Simulation summary

TASK gives Pb_{Al} in Ga3AlBAs5 in Imm2 (1 out of 5) a calculated widest gap near the Fermi level of 1.053 eV and a calculated gap between filled and empty levels of 0.000 eV.
HSE06 predicts that MgCd6Te7 in Cm has a calculated widest gap near the Fermi level of 1.703 eV and a calculated gap between filled and empty levels of 1.703 eV.
Experiment gives CuInTe2 (I-42d) a band gap of 1.0 eV. r²SCAN predicts that CuInTe2 in I-42d has a calculated widest gap near the Fermi level of 0.425 eV and a calculated gap between filled and empty levels of 0.425 eV.
DD-PBE0 gives P substituting for S (next to 2 S) in KTlS3 in Cc (1 in 24) a calculated widest gap near the Fermi level of 1.421 eV, a calculated gap between filled and empty levels of 1.421 eV, a net spin moment of the cell of 1 μB and a largest spin moment on one atom of 0.229 μB.
HSE12s+SOC gives SnPtSe4 in C2/m a calculated widest gap near the Fermi level of 0.914 eV and a calculated gap between filled and empty levels of 0.914 eV.
HSE12 predicts that Sb_{Te} (site 2 of 4) in ordered Cd0.625Hg0.375Se0.25Te0.75 in Pmm2 (1 out of 12) has a calculated widest gap near the Fermi level of 0.480 eV and a calculated gap between filled and empty levels of 0.000 eV.
r²SCAN predicts that InAl4As3Sb2 in Cm has a calculated widest gap near the Fermi level of 1.477 eV and a calculated gap between filled and empty levels of 1.477 eV.
RS-DDH gives KSO4 in P-1 a calculated widest gap near the Fermi level of 9.006 eV and a calculated gap between filled and empty levels of 9.006 eV.
HSE06 predicts that CuGaSiSe4 in I-4 has a calculated widest gap near the Fermi level of 2.657 eV and a calculated gap between filled and empty levels of 2.657 eV.
HSE06 predicts that Cs2AgCl7 in C2/m (remark: doubtful) has a calculated widest gap near the Fermi level of 1.752 eV.
r²SCAN+SOC gives Pb substituting for Sn in Be2Sn2P3As in C2 (1 in 12) a calculated widest gap near the Fermi level of 0.915 eV and a calculated gap between filled and empty levels of 0.915 eV.
HSE06+D3(BJ) gives V_{Hf}× in HfSeH2 in R-3m (32-atom host supercell) (remark: doubtful: the moment doesn't fit the electron count, so bands are partly filled on this k-mesh) a calculated widest gap near the Fermi level of 0.444 eV, a calculated gap between filled and empty levels of 0.000 eV, a net spin moment of the cell of 0.750 μB and a largest spin moment on one atom of 0.503 μB.
In experiments on undoped MgSiO3 (enstatite, Pbca), the band gap is 8.8 eV (300 K, normal-incidence specular reflectance). PBEsol gives Sn substituting for Si in bridgmanite (MgSiO3) in Pnma (25% Sn) a calculated widest gap near the Fermi level of 4.097 eV and a calculated gap between filled and empty levels of 4.097 eV.
HSE03 gives V_{Te}× (site 1 of 6) in a sheet of BiIn2SbTe6 (20-atom host supercell) a calculated widest gap near the Fermi level of 0.991 eV and a calculated gap between filled and empty levels of 0.991 eV.
HSE06 gives P_{Bi} in FrRb2Au3Bi2 in R-3m (1 out of 8) a calculated widest gap near the Fermi level of 1.451 eV and a calculated gap between filled and empty levels of 1.451 eV.
HSE06 gives Ga3Al2BAs6 in C2 a calculated widest gap near the Fermi level of 1.898 eV and a calculated gap between filled and empty levels of 1.898 eV.